DFT results

compound & symmetry & observed & method & enthalpy of formation [eV per atom] \\
\hline
Cu2GaAlTe4 & I-4 & - & HSE06 & -0.5 \\
ThP$_2$Se$_6$ & P4$_2$/m, no. 84 & - & r2SCAN+rVV10 & -0.8 \\
Li$_3$SbSe$_3$ & P2$_1$3, no. 198 & - & r2SCAN+rVV10 & -0.9 \\
ThNF & P4/nmm, no. 129 & - & r2SCAN+rVV10 & -3.2 \\
cesium bisulfate & P2$_{1}$/m, #11 & CsHSO4 (orthorhombic): formation enthalpy -274 kcal/mol & r2SCAN+rVV10 & -1.7 \\
CdSb$_2$S$_3$Br$_2$ & P$\bar{3}$m1, no. 164 & - & r2SCAN+rVV10 & -0.5 \\
Cs2GeI3Br & Cmc21 & - & r2SCAN+rVV10 & -1.2 \\
B2 ScIr & Pm-3m & formation enthalpy -0.9297 eV/atom (powder, direct synthesis calorimetry) & r2SCAN & -1.1 \\
TlTaO3 & Pm-3m & - & r2SCAN & -2.4 \\
LiZn6Al & Fm-3m & - & PBE & -0.1 \\
BaCd$_3$O$_4$ & I$\bar{4}$2m, no. 121 & - & r2SCAN+rVV10 & -1.6 \\
Pb$_5$Bi$_2$S$_8$ & P$\bar{3}$m1, no. 164 & - & r2SCAN+rVV10 & -0.6 \\